DFT results

crystal; space group; case; method; remark; top zone-centre optical mode [cm^-1]; observed
monoclinic TaNa₂O₃; C2/m; -; PET-OMat-S (machine-learned potential); without LO-TO splitting; 635; -
tetragonal Pb₃GeS₄; P4/mmm; -; SevenNet-0 (machine-learned potential); without LO-TO splitting; 255; -
tetragonal SiGe₂C; P4̄m2; under uniaxial strain of +1.5% in the [100] direction; GGA-PBEsol; without LO-TO splitting; 570; -
Cd2SeTe; P3m1; +3% biaxial strain in the (0001) plane; PET-OMat-S (machine-learned potential); without LO-TO splitting; 159; -
GaAlN2; P3m1; +1% uniaxial strain along [0001]; GGA-PBEsol; without LO-TO splitting; 690; -
hexagonal tungsten disulfide (WS₂); P6₃/mmc; under biaxial strain of +1% in the (0001) plane, other dimensions fixed; PBE+D3(BJ); without LO-TO splitting; 433; WS2 (P63/mmc): highest zone-centre phonon 438 cm⁻¹ (at 300 K, by infrared reflectance, on a pressed pellet)
Hg2SSe; P3m1; on the lattice of Cd2SSe; GGA-PBE; without LO-TO splitting; 239; -
hexagonal GaInSe₂; P6₃mc; under biaxial strain of -1.5% in the (0001) plane, other dimensions fixed; PBE+D3(BJ); without LO-TO splitting; 277; -
orthorhombic Sn₆Fe₃Mo₃Zr; Cmm2; -; PET-OMat-S (machine-learned potential); without LO-TO splitting; 260; -
cubic SnNi₂Ag; F4̄3m; -; MACE-MPA-0 (machine-learned potential); without LO-TO splitting; 178; -
hexagonal Ru₂Sc₃; P6₃/m; -; GGA-PBE; without LO-TO splitting; 378; -
trigonal Zn₂Cd₂S₃Se; P3m1; (0001)-plane biaxial strain: +1.5%; Stillinger-Weber (force field); without LO-TO splitting; 440; -
pyrite-type CdS₂; Pa3̄; +3% strain along the [111] axis, no transverse cell relaxation; GGA-PBEsol; without LO-TO splitting; 481; -
InAlCdO4; R3m; -; GGA-PBE; without LO-TO splitting; 645; -
rhombohedral silicon carbide (SiC); R3m; -; GGA-PBEsol; without LO-TO splitting; 1088; SiC (3-layer polytype, F-43m): highest zone-centre phonon 795 cm⁻¹ (Raman)
tetragonal platinum(II) sulfide; -; -; GGA-PBEsol; without LO-TO splitting; 475; -
monoclinic AlGaNP; Pm; -; PET-OMat-S (machine-learned potential); without LO-TO splitting; 649; -
Cd2SbNbAs4; Pmm2; -; r²SCAN; without LO-TO splitting; 293; -
trigonal As₂SbTe₂S; P3̄m1; -; DFT-LDA; without LO-TO splitting; 205; -
tetragonal CrTiCN; P4/mmm; -; GGA-PBE; "not the ground state; without LO-TO splitting"; 579; -
monoclinic SrSeS; Cc; lattice parameters set to BaSeS values; DFT-LDA; without LO-TO splitting; 313; -
rhombohedral Pb₂Pt₂YGd; R3m; -; PET-OMat-S (machine-learned potential); without LO-TO splitting; 133; -
Hg2STe; P3m1; on the lattice of Cd2STe; PET-OMat-S (machine-learned potential); without LO-TO splitting; 227; -
rock-salt indium nitride; -; -; GGA-PBEsol; without LO-TO splitting; 277; InN (F-43m): highest zone-centre phonon 457 cm⁻¹ (film, Raman scattering)
Pb2TiSnO6; P4/mmm; -; SevenNet-0 (machine-learned potential); without LO-TO splitting; 738; -
scandium(III) telluride (Sc₂Te₃); -; atomically thin sheet, +2% uniaxial strain along the shortest lattice vector, other dimensions fixed; PET-MAD-S 1.6 (machine-learned potential); without LO-TO splitting; 245; -
trigonal Ga₃InSe₂S₂; P3m1; under uniaxial strain of +1.5% in the [11̄00] direction; MACE-MPA-0+D3(BJ) (machine-learned potential); without LO-TO splitting; 308; -
CuPt-ordered GaAlAs2; R3m; +3% uniaxial strain along [1-100]; PET-OMat-S (machine-learned potential); without LO-TO splitting; 346; -
tetragonal CrCa₂O₂Cl₂; I4/mmm; -; SevenNet-0 (machine-learned potential); "not the ground state; without LO-TO splitting"; 649; -
tetragonal PdHf₂; I4/mmm; -; GGA-PBEsol; without LO-TO splitting; 175; -
CdHgSe2; P3m1; +1.5% uniaxial strain along [1-100], other dimensions held; PET-OMat-S (machine-learned potential); without LO-TO splitting; 165; -
monoclinic Al₄NPAs₂; Cm; -; GGA-PBE; without LO-TO splitting; 615; -